First-principles data

Calculations on K3 Ni1 O2 [P42/mnm, tetragonal] with r2SCAN yield a magnetic moment per atom of 0.17 μ_B/atom.
Calculations on O_N (site 3 of 6) in Al2 B3 N6 Sc1 [Cm, monoclinic] (5.56% O) with PBEsol yield a cell parameter a of 11.02 Å, a lattice parameter b of 2.846 Å, a c-axis lattice parameter of 6.756 Å, a ⟨dNN⟩ (dopant site, 2-fold coordination) of 1.638 Å and a change in average atomic volume of 0.629 %.
Calculations on Ag1 Al6 Cu1 Ni2 [P3m1, trigonal] with r2SCAN yield a calculated Eg of 0.00 eV.
Calculations on Ca1 In5 Pd1 [P4/mmm, tetragonal] with PBEsol yield a D(E) averaged from about 0.4 eV below to about 0.4 eV above EF of 0.351 states/eV per atom.
Calculations on Mn_Re in Br6 K1 Re1 [R-3, rhombohedral] (1 in 4) with r2SCAN+SOC yield a maximum absolute local orbital moment of 0.105 μB.
With PBEsol, we obtain for the (10-10) surface of LaScCu4 [P6/mmm] (3.7 Å film) (remark: doubtful) a D(E) averaged from about 0.2 eV below to about 0.2 eV above EF of 0.962 states/eV per atom.
With TPSS, we obtain for inverse Heusler CrFe2Ga (remark: doubtful) a D(E) averaged from about 0.4 eV below to about 0.4 eV above EF of 0.824 states/eV per atom, a spin polarisation of the electronic states near the Fermi level of -19.78 % and a maximum site-projected spin moment of 2.564 μB.
With r2SCAN, we obtain for a slab model of the (101) surface of Mn2 Ta3 W1 (about 12 Å thick ({310} on the underlying cubic axes), with Fe for the outermost Mn) a D(E) averaged from about 0.2 eV below to about 0.2 eV above EF of 0.604 states/eV per atom, a spin polarisation of the electronic states near the Fermi level of -3.62 % and a maximum site-projected spin moment of 2.932 μB.
Calculations on a neutral Pd vacancy (site 2 of 5) in CrPd14Te [P4/mmm] (32-atom cell) with r2SCAN+rVV10 yield a D(E) averaged from about 0.4 eV below to about 0.4 eV above EF of 1.158 states/eV per atom, a spin polarisation of the electronic states near the Fermi level of 21.37 % and a maximum site-projected spin moment of 3.524 μB.
Calculations on the (1 1 0) face of As2 In3 Sb1 [Cmc21, orthorhombic] (13.0 Å film) with r2SCAN+D3(BJ) yield an ionization potential (IP) of 5.03 eV.
With r2SCAN, we obtain for Ba1 Ge1 Ni2 [P63/mmc, hexagonal] a cell parameter a of 4.133 Å and a c-axis lattice parameter of 11.09 Å.
Calculations on neutral v_Ge in Fe1 Ge1 Ni2 O6 [R3, rhombohedral] (40-atom cell) with MS1 yield a D(E) averaged from about 0.4 eV below to about 0.4 eV above EF of 0.179 states/eV per atom, a spin polarisation of the electronic states near the Fermi level of 78.24 %, a M_tot per cell of 28 μB and a maximum site-projected spin moment of 4.108 μB.
Calculations on Pd12 Sc1 Zr3 [P4/mmm, tetragonal] with PBEsol yield a D(E) averaged from about 0.4 eV below to about 0.4 eV above EF of 0.121 states/eV per atom.
With PBEsol, we obtain for As_Se in Cu2 Hg1 Se1 Sn1 Te3 [Cm, monoclinic] (1 in 4) a ΔE_sub of 0.71 eV.
Calculations on Ru_Os in H6 Li4 Os1 [R-3c, rhombohedral] (1 in 4) with r2SCAN yield a cell parameter a of 8.173 Å, a c-axis lattice parameter of 10.03 Å, a ⟨dNN⟩ (dopant site, 6-fold coordination) of 1.710 Å and a change in average atomic volume of -1.184 %.
Calculations on the (1 0 1) face of Cu2 I4 Zn1 [I-42m, tetragonal] (21.3 Å film) with sX-LDA yield a calculated Eg of 3.30 eV. In the lab, Cu2 I4 Zn1 (I-42m) shows a band gap of 3.1 eV (film, optical absorption).
Calculations on Pb_Ti in L12 titanium trialuminide [Pm-3m, cubic] (1 in 8) with MGGAC yield a D(E) averaged from about 0.4 eV below to about 0.4 eV above EF of 0.492 states/eV per atom.
Calculations on a free-standing 2D crystal of Hf2 S3 Se1 [P21/m, monoclinic] (1 layer) with HSE06+D3 yield a calculated Eg of 1.69 eV.
Calculations on O_F in Cu1 F6 Li1 Sr1 [P312, trigonal] (1 in 18) with LDA+U yield a M_tot per cell of 7 μB and a maximum site-projected spin moment of 1.254 μB.
Calculations on O4 Pt1 Sc1 [P-1, triclinic] with r2SCAN yield a D(E) averaged from about 0.4 eV below to about 0.4 eV above EF of 0.515 states/eV per atom.
With r2SCAN, we obtain for P_O (2-fold site) in As2 Ba3 O8 [R-3m, rhombohedral] (1 in 16) a cell parameter a of 5.799 Å, a c-axis lattice parameter of 22.08 Å, an average distance from the dopant site to its nearest neighbor of 2.175 Å and a change in average atomic volume of 4.165 %.
With PBEsol, we obtain for Cd2SeTe [P4/nmm] a D(E) averaged from about 0.2 eV below to about 0.2 eV above EF of 0.337 states/eV per atom.
With PBEsol, we obtain for the (0 1 0) face of Fe4 Ga1 Zn1 [C2/m, monoclinic] (8.1 Å film) a magnetic moment per atom of 1.55 μ_B/atom.
Calculations on Co3 Ni3 W2 [R32, rhombohedral] with EAM (force field) yield an average volume per atom of 12.6 Å³/atom.